We ran DFT-HSE06 on Ba2SrPbS4 in #10 (constrained to the Ba2SrPbSe4 lattice) and found that its calculated band gap is 3.14 eV. We ran HSEsol on YNi in #11 (remark: doubtful: it relaxed to a cell whose proportions differ from the given one's by over 8%) and found that its calculated band gap is 0.00 eV. We ran GW (G0W0@HSE06) on AgCNTe in #58 and found that its calculated band gap is 3.53 eV. When AlNbO4 in #13 ((100) biaxial strain, ε = -1%) is calculated with evGW0@r2SCAN, the calculated band gap is 5.31 eV. When Rb2LiIrBr6 in P-3m1 (on the lattice of Cs2LiIrBr6) is calculated with rSCAN, the calculated band gap is 2.02 eV. When Li2TlSb in #225 is calculated with DFT-PBEsol, the calculated band gap is 0.18 eV. We ran evGW0@r2SCAN on ScAgO2 in #194 (pressure: 8 GPa) and found that its calculated band gap is 3.96 eV. In the lab, ScAgO2 (R-3m) at ambient pressure shows an optical gap of 3.8 eV (powder, diffuse reflectance). When Mg4Cd2TeSe5 in #1 (+2% [001] uniaxial strain, lateral dimensions fixed) is calculated with TPSSh, the calculated band gap is 2.47 eV.